Simulation summary

MgCu2TiTe4 (I-4) by TASK → theoretical bandgap energy 0.9 eV
C6H3I2NO3 (No. 2) by HSE06+D3(BJ) → theoretical bandgap energy 2.7 eV
Re5Ga (No. 65), lattice parameters set to Mn5Ga values by PBEsol → theoretical bandgap energy 0.0 eV
RbCrSnSe4 (No. 1), P1 atomic arrangement with 56% mixed pairs by HSE06 → theoretical bandgap energy 1.1 eV
Na2TlInBr4 (No. 10), P2/m atomic arrangement with 46% mixed pairs by r2SCAN → theoretical bandgap energy 2.7 eV
ordered InP0.4As0.6 (No. 119), +0.8% (110) biaxial strain by HSE06 → theoretical bandgap energy 0.7 eV [experiment: InP0.4As0.6 (alloy, F-43m): band gap = 0.79 eV (film, 77 K, photoluminescence)]
NpSe (No. 221) by PBEsol+SOC → theoretical bandgap energy 0.0 eV
Zn5HgS6 (No. 1), lattice parameters set to Zn5HgSe6 values by PBEsol+D3(BJ) → theoretical bandgap energy 1.3 eV
ZrNi2Si2 (I4/mmm), -1% biaxial strain in the (100) plane by rMS-RPBEl → theoretical bandgap energy 0.0 eV
Ta3B2 (No. 127), uniaxial [100] strain of +1.5%, laterally clamped by r²SCAN+rVV10 → theoretical bandgap energy 0.0 eV
ordered Zn4Al0.5Ga0.5 (No. 12) by HISS → theoretical bandgap energy 0.0 eV
ordered Sn0.5Ge0.5S0.5Se0.5 (No. 11), +2% (001) biaxial strain by r²SCAN+rVV10 → theoretical bandgap energy 1.2 eV